Computed values

We ran revPBE on hexagonal LaCl3 (P63/m) and found that its calculated min. direct gap is 4.019 eV. Experiment gives it a band gap of 7.0 eV.
When Al₂InN₃ (P6₃mc, no. 186) (+1.12% shear, axes [11̄00] and [0001]) is calculated with HSE06@PBE, the calculated min. direct gap is 2.443 eV.
We ran HSE06@PBE on a sheet of WMo3SSe7 (-2% biaxial strain in its plane) and found that its calculated min. direct gap is 2.106 eV.
When F₂N₂TaY (P4̄m2, no. 115) is calculated with GW (G₀W₀@PBE), the calculated min. direct gap is 3.333 eV.
We ran DFT-PBE on AsGa₄P₃ (P4̄3m, no. 215) and found that its calculated min. direct gap is 1.159 eV.
We ran DFT (LDA) on 4H diamond (C) (P63/mmc) and found that its calculated min. direct gap is 5.277 eV. As measured, C (diamond) has a smallest direct gap of 7.3 eV (E0' transition).
We ran DFT-PBEsol on ZnSiN2 (P3m1) and found that its calculated min. direct gap is 0.631 eV.
When HfO₈Ru₂Ti (P4mm, no. 99) is calculated with WC, the calculated min. direct gap is 0.863 eV.
When GeSi₅ (I4̄m2, no. 119) is calculated with PBE0@PBE, the calculated min. direct gap is 1.749 eV.
When AlBN₂ (P3m1, no. 156) is calculated with GW (G₀W₀@PBE), the calculated min. direct gap is 6.480 eV.
We ran LDA+U on Cu₂O (Pn3̄m, no. 224) (uniaxial strain ε = +0.75% along [001]) and found that its calculated min. direct gap is 0.805 eV. When unstrained Cu2O (Pn-3m) is measured, the band gap is 2.1 eV (298 K).
When Cd₂GeHfLi₄S₈ (Pm, no. 6) (P = 0.5 GPa) is calculated with DFT-HSE06, the calculated min. direct gap is 3.714 eV.
We ran r2SCAN0 on MgSnO2 (P21/m) (-0.5% uniaxial strain along [010]) and found that its calculated min. direct gap is 4.003 eV.
We ran HSEsol on O₆TiZr₂ (I4/mmm, no. 139) and found that its calculated min. direct gap is 3.026 eV.
We ran HSE06@PBE on LiCaN (Pnma) (+1% biaxial strain in the (001) plane) and found that its calculated min. direct gap is 2.519 eV.
When rhombohedral BaO₃Ti (+2% (0001) biaxial strain) is calculated with PBE0, the calculated min. direct gap is 5.399 eV. Measurements on unstrained BaO3Ti (tetragonal, P4mm) find a smallest direct gap of 3.13 eV (single crystal, 298 K, from k^2 extrapolation, optical absorption edge).
We ran DFT-r2SCAN on a two-dimensional structure of S₂Sn (in-plane strain: +4.5%, biaxial) and found that its calculated min. direct gap is 2.116 eV.
We ran optB88-vdW on Li₂NbO₆Ta (R3̄, no. 148) (-4.5% (112̄0) biaxial strain) and found that its calculated min. direct gap is 2.849 eV.
When HfSn3O8 (P2/m) (+1.2% biaxial strain in the (001) plane) is calculated with PBE0@PBE, the calculated min. direct gap is 3.985 eV.
We ran DFT-HSE06 on Br₃ClNa₄ (Pm3̄m, no. 221) (P = 1 GPa) and found that its calculated min. direct gap is 5.649 eV.
When C₈GeSi₇ (P3m1, no. 156) (+1.5% axial strain along [0001] at fixed cross-section) is calculated with PBE+D3(BJ), the calculated min. direct gap is 3.312 eV.
When Cu₃KO₂ (R3̄m, no. 166) (keeping the AgCu₃O₂ lattice) is calculated with DFT-HSE06, the calculated min. direct gap is 3.782 eV.
When Au₃LiO₂ (R3̄m, no. 166) is calculated with DFT (LDA), the calculated min. direct gap is 1.092 eV.
When a two-dimensional structure of MoS₂ (keeping the MoSe₂ lattice) is calculated with PBE0@PBE, the calculated min. direct gap is 2.446 eV.
When CdO₃Sn (C2/m, no. 12) (+1.6% (100) biaxial strain) is calculated with HSE06@PBE, the calculated min. direct gap is 2.299 eV. In the lab, unstrained CdO3Sn (Pnma) shows an optical gap of 3.0 eV (at an unstated temperature).
When MoSe₈W₃ (Pmm2, no. 25) (+3% biaxial (010) strain at constant perpendicular cell length) is calculated with PBE0@PBE, the calculated min. direct gap is 2.250 eV.
When a sheet of YCl3 (+0.75% biaxial strain in its plane) is calculated with LDA (VWN), the calculated min. direct gap is 4.977 eV.
When MgO₂Zn (R3̄m, no. 166) (-1.5% (0001) biaxial strain) is calculated with HSE06@PBE, the calculated min. direct gap is 5.266 eV. In experiments on MgO2Zn (alloy, P63mc), the band gap is 4.5 eV (film).
When O₃W (Pm3̄m, no. 221) (uniaxial strain ε = -1% along [001]) is calculated with GW (G₀W₀@LDA), the calculated min. direct gap is 2.397 eV. In the lab, unstrained O3W (P21/c) shows a smallest direct gap of 3.5 eV (direct optical gap, photoelectrochemical).
When AsGaInP (P3m1, no. 156) is calculated with DFT (LDA), the calculated min. direct gap is 0.242 eV.
We ran GLLB-SC on BaTe (Fm3̄m, no. 225) (keeping the BaSe lattice) and found that its calculated min. direct gap is 2.708 eV.
We ran DFT-HSE06 on NaCl-type CdS and found that its calculated min. direct gap is 2.996 eV. Measurements on CdS (greenockite, P63mc) find a band gap of 2.4 eV.